Computed values

tantalum sulfide (Ta3S4) (P6_3/m, No. 176) was studied in vdW-DF3-opt2, where its V/N equals 19 Å^3/atom.
the Zr-Nb compound Zr2Nb (P-3m1, No. 164) was studied in r2SCAN, where its V/N equals 21 Å^3/atom.
YNiAl5 (P4/mmm) was studied in r2SCAN, where its V/N equals 17 Å^3/atom.
In2Sb2B3N3Te6 (P3, No. 143) was studied in rev-vdW-DF2, where its V/N equals 24 Å^3/atom.
SnPbGeTe3 (Cm, No. 8) was studied in r2SCAN, where its V/N equals 32 Å^3/atom.
molybdenum oxide (MoO3) (P6_3/mcm, No. 193) (spin polarization neglected) was studied in r²SCAN+U, where its V/N equals 15 Å^3/atom. In the lab, MoO3 (Pnma) shows a volume of 12.68 Å³/atom (293 K, diffraction).
Within r2SCAN, Sr4Be2Al6O27B8 (R32, No. 155) is found to have a V/N of 14 Å^3/atom.
Within HSE06, AgNa2PO4 (Pmn2_1, No. 31) is found to have a V/N of 14 Å^3/atom.
BeSn3RuF4 (P-43m) was studied in r²SCAN+rVV10, where its V/N equals 17 Å^3/atom.
Li6YBi2Sb (R3m) was studied in HSE06+D3, where its V/N equals 19 Å^3/atom.
Within r²SCAN+rVV10, VTcS4 (Pbcm) is found to have a V/N of 17 Å^3/atom.
Within r2SCAN, the Ta-Nb-Al-Sn compound TaNb5AlSn (Pmm2, No. 25) is found to have a V/N of 18 Å^3/atom.
Zn4SbPI2 (I-42m, No. 121) was studied in r²SCAN+rVV10, where its V/N equals 28 Å^3/atom.
MgTiB2O6 (R-3, No. 148) was studied in r²SCAN+U, where its V/N equals 9 Å^3/atom.
Within r2SCAN, GaSi2PO2N4 (P1) is found to have a V/N of 12 Å^3/atom.
Within r²SCAN+rVV10, MgCd4Ge2Te4Se3 (P3m1) is found to have a V/N of 29 Å^3/atom.
Within r²SCAN+rVV10, ZnB2Se4 (I-42m) is found to have a V/N of 18 Å^3/atom.
Within HSE06+D3, As2TeSe2 (R-3m) is found to have a V/N of 23 Å^3/atom.
hafnium rhenium silicide (HfReSi) (P-62m, No. 189) was studied in r2SCAN, where its V/N equals 16 Å^3/atom.
Within r2SCAN, the Ba-Mg-Ag compound BaMg3Ag2 (P6/mmm, No. 191) is found to have a V/N of 26 Å^3/atom.
Within r²SCAN+U, copper tantalum niobium oxide (Cu2Ta2Nb2O11) (C2/c, No. 15) is found to have a V/N of 12 Å^3/atom.
Within r2SCAN, cesium potassium hafnium oxide (Cs3KHf2O6) (Pmc2_1, No. 26) is found to have a V/N of 21 Å^3/atom.
Within r²SCAN+rVV10, lithium thallium selenide (LiTlSe) (P3m1, No. 156) is found to have a V/N of 25 Å^3/atom.
BaSrSi4 (P-3m1) was studied in r2SCAN, where its V/N equals 24 Å^3/atom.
NaSnB6 (Cmce) was studied in r2SCAN, where its V/N equals 11 Å^3/atom.
Within r2SCAN, TiP-type HfAs is found to have a V/N of 20 Å^3/atom.
manganese iron cobalt germanide (Mn4Fe3Co8Ge) (Pm-3m, No. 221) was studied in r2SCAN, where its V/N equals 12 Å^3/atom.
Within r²SCAN+rVV10, magnesium cadmium zinc telluride (MgCdZn2Te4) (Pm, No. 6) is found to have a V/N of 31 Å^3/atom.
Within r2SCAN, Al2MgSiAs4 (Pmn2_1, No. 31) is found to have a V/N of 23 Å^3/atom.
Cs2KSb (P63/mmc) was studied in HSE06+D3, where its V/N equals 47 Å^3/atom.
KLi2Ba3Cu2Po2Te6 (Cmm2) was studied in r2SCAN, where its V/N equals 31 Å^3/atom.
LiScTi2O6 (Pmc21) was studied in r2SCAN, where its V/N equals 10 Å^3/atom.